{"compound": "B₃AlP₄", "space_group": "Cm, No. 8", "method": "DFT (r2SCAN)", "theoretical energy gap [eV]": 0.7}
{"compound": "BaZrTe₆", "space_group": "Amm2, No. 38", "system": "+1.5% biaxial strain in the (001) plane, other dimensions held", "method": "rev-vdW-DF2", "theoretical energy gap [eV]": 0.0}
{"compound": "h-BN", "space_group": "P63/mmc", "method": "DFT-LDA", "theoretical energy gap [eV]": 3.4, "experimental value": "band gap 5.9 eV (hexagonal)"}
{"compound": "2H-WSe₂", "method": "GFN1-xTB (tight binding)", "theoretical energy gap [eV]": 1.3, "experimental value": "band gap 1.2 eV (indirect)"}
{"compound": "WVS₂Se₂", "space_group": "P3m1, No. 156", "system": "+2% biaxial strain in the (0001) plane", "method": "PBE+D3(BJ)", "theoretical energy gap [eV]": 0.0}
{"compound": "HfVN2", "space_group": "P4/mmm", "method": "DFT (r2SCAN)", "remark": "not the ground state", "theoretical energy gap [eV]": 0.0}
{"compound": "RuIr", "space_group": "Pm3̄m, No. 221", "method": "r2SCAN+rVV10", "theoretical energy gap [eV]": 0.0}
{"compound": "1T-SnSe2", "space_group": "P-3m1", "method": "rVV10", "theoretical energy gap [eV]": 0.2, "experimental value": "band gap 1.0 eV (CdI2 type (C6), indirect)"}
{"compound": "β-SnS", "space_group": "Cmcm", "method": "HSE06@PBE", "theoretical energy gap [eV]": 0.6, "experimental value": "SnS (phase not stated): band gap 1.11 eV (single crystal, 77 K, indirect, infrared transmission)"}
{"compound": "Na₃Ba₃BiP₂", "space_group": "P6̄, No. 174", "method": "HSE06@PBE", "theoretical energy gap [eV]": 1.1}
{"compound": "Ag₅CuGaSn", "space_group": "Pmm2, No. 25", "method": "WC", "theoretical energy gap [eV]": 0.0}
{"compound": "WMoS2Se2", "space_group": "P-6m2", "system": "-0.5% uniaxial strain along [1-100]", "method": "DFT (PBE)", "theoretical energy gap [eV]": 0.7, "experimental value": "WMoS2Se2 (alloy, P63/mmc): optical gap 1.74 eV (nanostructure, UV-Vis absorbance)"}
{"compound": "Pt2Si", "space_group": "I4/mmm", "system": "+1% biaxial strain in the (001) plane", "method": "DFT (PBEsol)", "theoretical energy gap [eV]": 0.0}
{"compound": "anti-Ruddlesden–Popper Ca₄As₂O", "system": "+1% uniaxial strain along [001]", "method": "HSE06@PBE", "theoretical energy gap [eV]": 2.2}
{"compound": "CdZnSe₂", "space_group": "P4̄m2, No. 115", "method": "GW (G₀W₀@PBEsol)", "theoretical energy gap [eV]": 1.5, "experimental value": "CdZnSe2 (alloy, F-43m): band gap 2.1 eV (experimental value quoted from Adachi's 2009 compilation)"}
{"compound": "CdZn3O4", "space_group": "Cm", "system": "+2% biaxial strain in the (100) plane, other dimensions held", "method": "HSE06@PBE", "theoretical energy gap [eV]": 1.9, "experimental value": "CdZn3O4 (alloy, P63mc): band gap 2.46 eV (film, near-band-edge luminescence)"}